Calculated properties

| Formula | Symmetry | System | Theory | Result | experiment |
|---|---|---|---|---|---|
| NbMnSi(210) surface | Pnma, #62 | - | DFT (r2SCAN) | surface energy 2.19 J/m² | - |
| GeC | P21/m | - | PET-MAD, harmonic, on a structure that the potential relaxed and DFT didn't | lowest optical phonon at Γ (negative if imaginary) by a learned potential 6 cm⁻¹; highest phonon at Γ without the LO shift by a learned potential 1643 cm⁻¹; lowest phonon among the waves that double the cell (negative if imaginary) by a learned potential 1 cm⁻¹; most imaginary phonon (negative, or 0 if there is none) by a learned potential 0 cm⁻¹; top of the phonon spectrum by a learned potential 1643 cm⁻¹; mean phonon frequency by a learned potential 547 cm⁻¹ | - |
| Pt₂TeSe₄ | C2/m, #12 | no spin | r²SCAN+rVV10 | density 8.72 g/cm³; cohesive energy 4.01 eV/atom; states at Fermi level 0.096 per eV per atom | - |
| Ag2Zn3SiAs4 | Pmma | - | r²SCAN+rVV10 | density 6.10 g/cm³; cohesive energy 2.97 eV/atom; states at Fermi level 0.134 per eV per atom | - |
| Hf₂Mn₃SiH₃ | R3m, #160 | - | DFT (r2SCAN) | shear modulus 104 GPa; Young's modulus 251 GPa | - |
| CrTiNb₈O₇ | P4/mmm, #123 | bands: pbesol | PBEsol+Gutzwiller | mass enhancement by the Gutzwiller approximation 1.10; electronic heat capacity coefficient γ by the Gutzwiller approximation, per formula unit 27.0 mJ/(mol K²); root-mean-square local moment along one axis by the Gutzwiller approximation, on the most magnetic site 1.96 μB | - |
| CaMoO₃ | Cmcm, #63 | - | r²SCAN+U | shear modulus 52 GPa; Young's modulus 134 GPa | - |
| TlFeO₂ | P2₁, #4 | - | r²SCAN+U | density 6.69 g/cm³; energy above competing phases 52 meV/atom | - |
| Al₃Si | Pm-3m, #221 | - | DFT (r2SCAN) | formation energy 0.15 eV per atom | - |
| Sr₂La₃Cr₂Ti₂N₁₀ | I4/mmm, #139 | double counting: fixed, bands: pbesol, kelvin: 600 | PBEsol+DMFT at 600 K with a fixed double counting, paramagnetic | paramagnet's gap by DMFT 0.0 eV; mass enhancement by DMFT 1.65; electronic heat capacity coefficient γ by DMFT, per formula unit 33.4 mJ/(mol K²); paramagnet's largest lasting local moment along one axis by DMFT 0.83 μB; largest instantaneous local moment along one axis by DMFT 2.00 μB | - |
| ScOsO₄ | I4₁md, #109 | - | DFT (r2SCAN) | magnetic moment 0.00 μB per atom | - |
| Sr₂Hf₃S₈ | C2/m, #12 | - | hybrid DFT (HSE06) | calculated band gap 2.59 eV | - |
| ZnGa₂SiO₆ | Aem2, #39 | - | DFT (r2SCAN) | magnetic moment 0.00 μB per atom | - |
| Cs7KTl4Mn4Br12Cl12 | C2 | - | hybrid DFT (HSE06) | mean altermagnetic splitting in HSE06 0.168 eV | - |
| Ti₂NiGe₂ | Immm, #71 | - | DFT (r2SCAN) | magnetic moment 0.00 μB per atom | - |
| BaSbO₃ | Fm-3m, #225 | - | r²SCANh | calculated least direct gap 2.77 eV; density 6.73 g/cm³; energy above competing phases 82 meV/atom | smallest direct gap = 2.54 eV (breathing-distorted cubic perovskite, powder, 300 K, diffuse reflectance spectroscopy) |